Simulation summary

Task: estimate the DFT (PBEsol) result for BaWN3 (P1).
Answer: enthalpy of formation -0.72 eV/atom

Task: estimate the DFT (r2SCAN) result for rhombohedral SrCdBiH (R3̄m).
Answer: enthalpy of formation -0.52 eV/atom

Q: What does DFT (r2SCAN) give for tetragonal ZnBeS₂ (I4̄2d)?
A: The enthalpy of formation is -1.09 eV/atom.

Task: estimate the DFT (r2SCAN) result for orthorhombic SrLa₂O₄ (Pnma).
Answer: enthalpy of formation -3.44 eV/atom

Q: What does DFT (PBEsol) give for anti-Th3P4-type La₄Sb₃?
A: The enthalpy of formation is -1.15 eV/atom.
As measured, La4Sb3 (I-43d) has a formation enthalpy of -832.1 kJ/mol (300 K, direct-reaction isoperibol calorimetry).

Q: What does r2SCAN+rVV10 give for monoclinic Rb₂BiCl₃F₂ (P2₁/m)?
A: The enthalpy of formation is -2.25 eV/atom.

Q: What does r2SCAN+D4 give for HgScSBr (Pmmn)?
A: The enthalpy of formation is -1.54 eV/atom.

Q: What does r2SCAN+rVV10 give for orthorhombic CsGeI₃ (Pmn2₁)?
A: The enthalpy of formation is -0.93 eV/atom.

Q: What does DFT (r2SCAN) give for hexagonal Li₂AlO₂F (P6₃/mmc)?
A: The enthalpy of formation is -3.02 eV/atom.

Q: What does DFT (r2SCAN) give for cubic LiSn₃ (F4̄3m)?
A: The enthalpy of formation is -0.11 eV/atom.

Task: estimate the rev-vdW-DF2 result for orthorhombic InCl (Cmcm).
Answer: enthalpy of formation -0.97 eV/atom
Measurements on InCl (P213) find a formation enthalpy of -186.2 kJ/mol (298.15 K).

Q: What does r2SCAN+rVV10 give for Pt2Pb (Fd-3m)?
A: The enthalpy of formation is -0.15 eV/atom.

Q: What does DFT (r2SCAN) give for rhombohedral K₃LiCa₄(BO₃)₄ (R3)?
A: The enthalpy of formation is -2.74 eV/atom.

Task: estimate the HSE06+D3 result for orthorhombic Sc₃AsSe₂Br₂ (Immm).
Answer: enthalpy of formation -1.85 eV/atom

Q: What does r2SCAN+D4 give for L-SbOF?
A: The enthalpy of formation is -1.90 eV/atom.

Task: estimate the r2SCAN+rVV10 result for In4I3Cl (Pm).
Answer: enthalpy of formation -0.62 eV/atom

Task: estimate the r2SCAN+rVV10 result for Zn(ClO4)2 (P21/c).
Answer: enthalpy of formation -0.28 eV/atom
In experiments on Zn(ClO4)2 (phase not stated), the formation enthalpy is -247.86 kJ/mol (298 K, solution calorimetry).

Q: What does r2SCAN+rVV10 give for orthorhombic Ra₂ZrSe₄ (Pnma)?
A: The enthalpy of formation is -1.95 eV/atom.

Q: What does DFT (r2SCAN) give for orthorhombic RaIrB (Cmce)?
A: The enthalpy of formation is -0.41 eV/atom.

Q: What does r2SCAN+rVV10 give for orthorhombic Tl₃InCl₄ (Pmmn)?
A: The enthalpy of formation is -1.15 eV/atom.

Q: What does r2SCAN+D3 give for NaBiO2 (C2/c)?
A: The enthalpy of formation is -1.53 eV/atom.

Q: What does DFT (r2SCAN) give for LiGaF4 (Cmmm) (no spin)?
A: The enthalpy of formation is -3.00 eV/atom.

Q: What does DFT (r2SCAN) give for triclinic CdReCO₆ (P1̄)?
A: The enthalpy of formation is -1.52 eV/atom.

Task: estimate the r2SCAN+rVV10 result for hexagonal CsYTe₂ (P6₃/mmc).
Answer: enthalpy of formation -1.67 eV/atom

Task: estimate the DFT (r2SCAN) result for monoclinic Cu₂P₂SeS (Cc).
Answer: enthalpy of formation -0.22 eV/atom

Task: estimate the DFT (r2SCAN) result for tetragonal Y₂Th₃MoO₁₂ (P4/nbm).
Answer: enthalpy of formation -3.69 eV/atom

Q: What does r2SCAN+rVV10 give for tetragonal Rb₂BiInBr₆ (I4/m)?
A: The enthalpy of formation is -1.28 eV/atom.

Task: estimate the r2SCAN+rVV10 result for tetragonal Ti₂VAu (P4₂/mmc).
Answer: enthalpy of formation -0.32 eV/atom

Task: estimate the r2SCAN+rVV10 result for orthorhombic CaBeSi₂ (Cmcm).
Answer: enthalpy of formation -0.30 eV/atom

Task: estimate the DFT (r2SCAN) result for orthorhombic YSi (Pnma).
Answer: enthalpy of formation -0.64 eV/atom
Experiment gives YSi (Cmcm) a formation enthalpy of -135 kJ/mol (298 K).

Task: estimate the DFT (r2SCAN) result for monoclinic Ca₂Pt₂Al (C2/c).
Answer: enthalpy of formation -1.09 eV/atom

Q: What does r2SCAN+rVV10 give for rhombohedral NaBiSe₂ (R3̄m)?
A: The enthalpy of formation is -0.86 eV/atom.